Simulation summary

At the mBEEF level, UReB3 (space group P63/mmc) shows a volume per atom of 11.0 A^3/atom. In experiments on it, the volume is 11.40 Å³/atom (diffraction).